{"formula": "SiGe", "sg": "P-6m2", "xc": "HSE06", "calculated band gap [eV]": 0.99, "measured": "Si0.5Ge0.5 (alloy, amorphous): optical gap = 1.43 eV (film, hydrogenated a-Si,Ge:H, about 50 at.% Ge, magnetron sputtered, Tauc plot)"}
{"formula": "monoclinic Cd4Hg2Se4TeS", "sg": "Cm, no. 8", "xc": "PET-OMAD-S (machine-learned potential)", "transverse speed of sound in a polycrystal [km/s]": 1.481, "elastic Debye temperature [K]": 162.4}
{"formula": "tetragonal ScPdAg", "sg": "I4mm, no. 107", "xc": "r2SCAN", "density [g/cm³]": 8.132, "mean distance to the nearest neighbour [Å]": 2.813, "lattice constant a [Å]": 3.442, "lattice constant c [Å]": 8.936, "mean distance from the Pd site to its 10 nearest neighbours [Å]": 2.870}
{"formula": "Cu2InGaTe4", "sg": "I-42m", "case": "+1% biaxial strain in the (001) plane", "xc": "r2SCAN0", "calculated smallest direct gap [eV]": 1.493, "measured": "Cu2InGaTe4 (alloy, I-42d): band gap = 1.27 eV (film, optical absorption)"}
{"formula": "orthorhombic Hf2ZrMoSi2", "sg": "Fmm2, no. 42", "xc": "r2SCAN+SOC", "volume [Å³ per atom]": 17.5}
{"formula": "orthorhombic Zr3Nb3Ir2", "sg": "Pmm2, no. 25", "case": "constrained to the Ti3Nb3Ir2 lattice", "xc": "HSE06", "density of states within about 0.2 eV of the Fermi level [states/eV per atom]": 0.568}
{"formula": "trigonal SrClI", "sg": "P3m1, no. 156", "xc": "r2SCANh", "calculated band gap [eV]": 5.34}
{"formula": "cubic MgY2Al", "sg": "Fm-3m, no. 225", "xc": "OFR2", "density of states within about 0.2 eV of the Fermi level [states/eV per atom]": 0.559, "mean Fermi velocity [10⁵ m/s]": 3.710}
{"formula": "tetragonal Ta2Pd3Ru3Si4", "sg": "I4/mmm, no. 139", "xc": "OFR2", "formation energy [eV per atom]": -0.34}
{"formula": "ZnAs", "sg": "Pbca", "case": "-0.8% uniaxial strain along [010]", "xc": "PBEsol", "energy relative to the unstrained cell [meV/atom]": 0.438, "uniaxial stress, positive in tension [GPa]": -0.919}
{"formula": "monoclinic RbAgTl2BrCl3", "sg": "Pm, no. 6", "xc": "PET-OMAD-S (machine-learned potential)", "shear modulus (Hill average) [GPa]": 4.69, "Young's modulus (Hill average) [GPa]": 12.68, "Poisson's ratio (Hill average)": 0.352, "longitudinal speed of sound in a polycrystal [km/s]": 1.994, "transverse speed of sound in a polycrystal [km/s]": 0.952, "elastic Debye temperature [K]": 100.8}
{"formula": "monoclinic VSi2I6", "sg": "C2/m, no. 12", "xc": "r2SCAN+rVV10", "mean distance from the Si site to its 6 nearest neighbours [Å]": 2.940}